Calculated properties

Within PET-OMAD-S (machine-learned potential), NbSi (Pnma) (remark: without LO-TO splitting) is found to have a highest phonon wavenumber at q = 0 (without LO–TO splitting) of 421 cm⁻¹. Within optB86b-vdW, 1T-HfSe2 (P-3m1) (+1.5% shear strain between [1-100] and [0001]) (remark: without LO-TO splitting) is found to have a highest phonon wavenumber at q = 0 (without LO–TO splitting) of 216 cm⁻¹. tetragonal GaGe₂Sb (I4̄2d) was studied in r2SCAN (remark: without LO-TO splitting), where its highest phonon wavenumber at q = 0 (without LO–TO splitting) equals 276 cm⁻¹. monoclinic Co₂P₂O₇ (cobalt pyrophosphate) (C2/m) was studied in HISS (remark: without LO-TO splitting), where its highest phonon wavenumber at q = 0 (without LO–TO splitting) equals 1206 cm⁻¹. AlB2-type NbB2 (P6/mmm) (+1.2% shear strain between [11-20] and [0001]) was studied in MACE-MPA-0 (machine-learned potential) (remark: without LO-TO splitting), where its highest phonon wavenumber at q = 0 (without LO–TO splitting) equals 759 cm⁻¹. Within PET-OMAD-S (machine-learned potential), monoclinic GaAlS₂Se (Cm) (+0.5% biaxial strain in the (100) plane) (remark: without LO-TO splitting) is found to have a highest phonon wavenumber at q = 0 (without LO–TO splitting) of 481 cm⁻¹. Within LDA, trigonal Ba₃STe₂ (P3̄m1) (remark: without LO-TO splitting) is found to have a highest phonon wavenumber at q = 0 (without LO–TO splitting) of 188 cm⁻¹. Within r2SCAN+D3(BJ), ZrTe2 (R-3m) (at 4.5 GPa) (remark: without LO-TO splitting) is found to have a highest phonon wavenumber at q = 0 (without LO–TO splitting) of 235 cm⁻¹. Rh5Ni (P4/mmm) (+2% uniaxial strain along [001], other dimensions held) was studied in PBEsol (remark: without LO-TO splitting), where its highest phonon wavenumber at q = 0 (without LO–TO splitting) equals 239 cm⁻¹. orthorhombic Ta₂Ti₂Ir₃Rh (Fmmm) (on the lattice of Ta2Mn2Ir3Rh) was studied in MACE-MPA-0 (machine-learned potential) (remark: without LO-TO splitting), where its highest phonon wavenumber at q = 0 (without LO–TO splitting) equals 249 cm⁻¹. Within rev-vdW-DF2, orthorhombic Rb₂GeClBr₃ (Immm) (remark: without LO-TO splitting) is found to have a highest phonon wavenumber at q = 0 (without LO–TO splitting) of 124 cm⁻¹. Within PET-OMAD-S (machine-learned potential), rhombohedral CdHg₂Zn₂Se₅ (R3m) (+1.2% biaxial strain in the (0001) plane) (remark: without LO-TO splitting) is found to have a highest phonon wavenumber at q = 0 (without LO–TO splitting) of 219 cm⁻¹. Ba2Sb2O5 (P21/c) was studied in MACE-MPA-0+D3(BJ) (machine-learned potential) (remark: without LO-TO splitting), where its highest phonon wavenumber at q = 0 (without LO–TO splitting) equals 623 cm⁻¹. orthorhombic MgZn₂O₃ (Pmn2₁) was studied in r2SCAN (remark: without LO-TO splitting), where its highest phonon wavenumber at q = 0 (without LO–TO splitting) equals 609 cm⁻¹. When MgO (rocksalt, Fm-3m) is measured, the highest zone-centre phonon is 396 cm⁻¹ (single crystal, 300 K, infrared spectroscopic ellipsometry). B8 magnesium oxide was studied in r2SCAN (remark: without LO-TO splitting), where its highest phonon wavenumber at q = 0 (without LO–TO splitting) equals 625 cm⁻¹. Within r2SCAN, Ga2Al2BP5 (R3m) (+1% biaxial strain in the (10-10) plane) (remark: without LO-TO splitting) is found to have a highest phonon wavenumber at q = 0 (without LO–TO splitting) of 698 cm⁻¹. Within HSE06+D3, monoclinic RhInBr₆ (C2) (remark: without LO-TO splitting) is found to have a highest phonon wavenumber at q = 0 (without LO–TO splitting) of 265 cm⁻¹. tetragonal BaIr₂As₂ (I4/mmm) was studied in PBEsol (remark: without LO-TO splitting), where its highest phonon wavenumber at q = 0 (without LO–TO splitting) equals 262 cm⁻¹. tetragonal Rb₂CsNbS₄ (I4̄2m) was studied in PBEsol (remark: without LO-TO splitting), where its highest phonon wavenumber at q = 0 (without LO–TO splitting) equals 423 cm⁻¹. Within r2SCAN, trigonal RbScZnBr₆ (P312) (remark: without LO-TO splitting) is found to have a highest phonon wavenumber at q = 0 (without LO–TO splitting) of 262 cm⁻¹. trigonal Ga₄N₃Sb (P3m1) was studied in GFN1-xTB (tight binding) (remark: without LO-TO splitting), where its highest phonon wavenumber at q = 0 (without LO–TO splitting) equals 481 cm⁻¹. CdI2-type germanium diiodide (P3̄m1) was studied in r2SCAN+rVV10 (remark: without LO-TO splitting), where its highest phonon wavenumber at q = 0 (without LO–TO splitting) equals 178 cm⁻¹. tetragonal TiIrRuGe (I4̄m2) was studied in HSE06 (remark: without LO-TO splitting), where its highest phonon wavenumber at q = 0 (without LO–TO splitting) equals 273 cm⁻¹. Within r2SCAN, Li3H3I2ClBr3 (Cm) (+0.5% biaxial strain in the (001) plane) (remark: without LO-TO splitting) is found to have a highest phonon wavenumber at q = 0 (without LO–TO splitting) of 2749 cm⁻¹. Within PBEsol, Ti2AgPtGa2 (P-6m2) (remark: without LO-TO splitting) is found to have a highest phonon wavenumber at q = 0 (without LO–TO splitting) of 277 cm⁻¹. orthorhombic Mg₂CdZnTe₄ (Pmm2) was studied in PBEsol (remark: without LO-TO splitting), where its highest phonon wavenumber at q = 0 (without LO–TO splitting) equals 264 cm⁻¹. Within PET-OMat-S (machine-learned potential), BaScCu2Ge2 (P-3m1) (remark: without LO-TO splitting) is found to have a highest phonon wavenumber at q = 0 (without LO–TO splitting) of 228 cm⁻¹. hexagonal LaPd₂Al₃ (P6/mmm) was studied in r2SCAN (remark: without LO-TO splitting), where its highest phonon wavenumber at q = 0 (without LO–TO splitting) equals 396 cm⁻¹. Measurements on TaS2 (2H, P63/mmc) find a highest zone-centre phonon of 404 cm⁻¹ (single crystal, 300 K, Raman spectroscopy). Within HSE06+D3(BJ), 1T-tantalum disulfide (remark: without LO-TO splitting) is found to have a highest phonon wavenumber at q = 0 (without LO–TO splitting) of 400 cm⁻¹. orthorhombic Co₂RhAl₃ (Cmmm) (on the lattice of Ru2RhAl3) was studied in PET-OMat-S (machine-learned potential) (remark: without LO-TO splitting), where its highest phonon wavenumber at q = 0 (without LO–TO splitting) equals 310 cm⁻¹. cubic Ca₂CdSi (Fm3̄m) was studied in HSE06 (remark: without LO-TO splitting), where its highest phonon wavenumber at q = 0 (without LO–TO splitting) equals 188 cm⁻¹. Rb2InBiI6 (R-3) (-1.2% biaxial strain in the (11-20) plane) was studied in r2SCAN (remark: without LO-TO splitting), where its highest phonon wavenumber at q = 0 (without LO–TO splitting) equals 111 cm⁻¹.